First-principles data

WC run on vacancy-ordered double perovskite Cs2PtBr6 (Fm-3m) finished: calculated band gap = 1.32 eV; vs observed: optical gap = 1.88 eV (powder)
r²SCAN run on CsRbMgCdP2 (Pmm2, orthorhombic) finished: volume = 28.5 Å³/atom
GGA-PBEsol run on KB3S5 (P1, triclinic) finished: lowest optical phonon at the zone centre (negative if imaginary) = 66.70 cm⁻¹, mean electronic relative permittivity = 4.433, long-wavelength refractive index (mean over directions) = 2.106
HSE run on AlB2-type ScB2, -1.6% biaxial strain parallel to (0001) finished: density of states within about 0.2 eV of the Fermi level = 0.225 states/eV per atom, mean Fermi velocity = 7.434 10⁵ m/s, energy relative to the unstrained cell = 9.295 meV/atom, mean in-plane stress, positive in tension = -9.640 GPa
HSE run on Pt3CuAl2 (P4/mmm, tetragonal) finished: lowest optical phonon at the zone centre (negative if imaginary) = 67.98 cm⁻¹
MS1 run on Hf3P4 (I-43d) finished: density of states within about 0.4 eV of the Fermi level = 0.154 states/eV per atom
GGA-PBEsol run on LaSb2O4I (P4/mmm, tetragonal) (remark: without LO-TO splitting) finished: highest zone-center phonon frequency = 500 cm-1
HSE run on CaZnO2 (P3_121, trigonal) finished: density = 4.119 g/cm³, mean distance to the nearest neighbour = 2.018 Å, lattice constant a = 5.474 Å, lattice constant c = 6.406 Å, mean distance from the Ca site to its 4 nearest neighbours = 2.295 Å
DFT-LDA run on TlCdInBr6 (P312, trigonal) (remark: doubtful: it relaxed to a cell whose proportions differ from the given one's by over 8%) finished: volume = 30.5 Å³/atom
PET-OMAD-S (machine-learned potential) run on HfTaTiSi6 (P2, monoclinic) finished: lowest optical phonon at the zone centre (negative if imaginary) = 99.45 cm⁻¹
AM05 run on B11 TiAu (remark: doubtful: it includes the strain energy of another functional's geometry) finished: formation energy = -0.46 eV/atom
r2SCAN+D3(BJ) run on SnPt2S4Se2 (P3m1, trigonal), -3% [1-100] uniaxial strain finished: energy relative to the unstrained cell = 8.561 meV/atom, uniaxial stress, positive in tension = -4.284 GPa